First-principles data

evGW0@r2SCAN run on monoclinic Na2Se5 (C2/m, #12), under +2.25% shear between [001] and [010] finished: theoretical bandgap = 1.4 eV
PBEsol run on SnZnSe2, atomically thin sheet, +2.4% in-plane biaxial strain (remark: doubtful) finished: ionization energy = 5.4 eV
r2SCAN run on monoclinic CaBiO2Br (C2/m, #12) finished: formation energy = -2.0 eV per atom
SCAN run on RuO4 (C2/c), -1% biaxial strain in the (100) plane finished: theoretical bandgap = 2.5 eV
r2SCAN run on orthorhombic Ag2SnSe2Te (Cmc21, #36) finished: formation energy = -0.2 eV per atom
HSE06 run on tetragonal Ti5MoRu4 (P4/mmm, #123) finished: V/N = 15 Å^3/atom
evGW0@r2SCAN run on monoclinic NiGe2F6 (C2/m, #12) finished: theoretical bandgap = 7.1 eV
HSE06 run on cubic MgHfPd2 (Fm-3m, #225) finished: V/N = 17 Å^3/atom
r2SCAN+D4 run on monoclinic C12H12O4 (C2/m, #12), at 4.5 gigapascals finished: V/N = 7 Å^3/atom [expt.: C12H12O4 (C2/m) at ambient pressure: volume 9.20 Å³/atom (293 K, diffraction)]
PBEsol run on tetragonal AgLi2PSe4 (I-42m, #121) finished: CBM effective mass = 0.40 m_e
LDA run on tetragonal LaCoGe (P4/nmm, #129) finished: density of states within about 0.2 eV of the Fermi energy = 0.602 states/eV per atom, spin polarisation near the Fermi level = 25.08 %, largest atomic spin magnetic moment = 0.384 μB, E_MCA (positive: easy axis, negative: easy plane) = -0.019 meV atom⁻¹, Ku = -0.158 MJ/m³, μ_orb of the most magnetic element = 0.019 μB
G0W0+BSE run on rhombohedral ordered LaAl0.5In0.5O3 (R-3, #148) finished: reflectivity R(λ = 589 nm) = 13.07 %, RI at 589 nm = 2.133
r2SCAN run on Mn7Pd9 (I4/mmm) finished: total magnetic moment per atom = 0.3 μB/atom
LDA run on AuAl (P21/m) finished: density of states within about 0.2 eV of the Fermi energy = 0.236 states/eV per atom
TPSS run on YPd2Bi (P4/mmm), P4/mmm order with 33% unlike pairs (remark: doubtful) finished: density of states within about 0.4 eV of the Fermi energy = 0.533 states/eV per atom
HSEsol run on trigonal Sn2ZrS4Te2 (P-3m1, #164), at 2 gigapascals finished: theoretical bandgap = 0.0 eV
rigid-ion Morse (force field) run on tetragonal calcium titanate (I4/mcm, #140), biaxially strained by -3% in the (001) plane finished: total energy per atom referenced to zero strain = 19.41 meV atom⁻¹, mean biaxial stress (tension positive) = -9.646 GPa
MACE-MPA-0 (machine-learned potential) run on monoclinic Sr3Mg2As4 (C2/m, #12) finished: formation energy = -1.0 eV per atom
r2SCAN+rVV10 run on cubic perovskite rubidium cadmium fluoride (remark: doubtful) finished: harmonic average of the effective mass of holes over crystal directions = 1.021 m_e
r2SCAN run on tetragonal Cd3LaZr2 (P4/mmm, #123) finished: density of states within about 0.2 eV of the Fermi energy = 0.927 states/eV per atom
MACE-MPA-0 (machine-learned potential) run on In3GaTe2S2 (F222) finished: lowest zone-center optical phonon frequency (negative if imaginary) = -62.05 cm-1
r2SCAN-L run on monoclinic C4H7BrINTe2 (Cc, #9), -1% [001] uniaxial strain finished: theoretical lowest direct bandgap = 2.015 eV
HSE06+BSE run on α-TeO2 (P41212) finished: median optical excitation energy = 5.790 eV
PET-OMAD-S (machine-learned potential) run on MgCdSn2Sb4 (I-4) finished: lowest zone-center optical phonon frequency (negative if imaginary) = 33.00 cm-1
SevenNet-l3i5+D3(BJ) (machine-learned potential) run on rhombohedral ordered In0.4Al0.6P (R3m, #160), biaxially strained by +0.75% in the (10-10) plane finished: total energy per atom referenced to zero strain = 1.075 meV atom⁻¹, mean biaxial stress (tension positive) = 1.036 GPa
SCAN run on trigonal HfMo2Se2Te4 (P3m1, #156) (remark: doubtful: it includes the strain energy of another functional's geometry) finished: formation energy = -0.6 eV per atom
SevenNet-0 (machine-learned potential) run on tetragonal YAgSe2 (P-421m, #113) finished: lowest zone-center optical phonon frequency (negative if imaginary) = 30.18 cm-1
r2SCAN+rVV10 run on Mn6SiGeC2 (I-42m), +1% biaxial strain in the (001) plane finished: V/N = 12 Å^3/atom
PBEsol run on monoclinic Ba2CuAg3O4 (C2/m, #12), biaxially strained by +2.4% in the (001) plane finished: V/N = 18 Å^3/atom
PBEsol run on corundum-type Mg4Ta2O9, at 6 gigapascals finished: CBM effective mass = 1.09 m_e
PBEsol run on rhombohedral Y2BiSbO6 (R3, #146) finished: V/N = 16 Å^3/atom
MACE-MPA-0 (machine-learned potential) run on Cu2B2S2TeSe (C2) finished: V/N = 17 Å^3/atom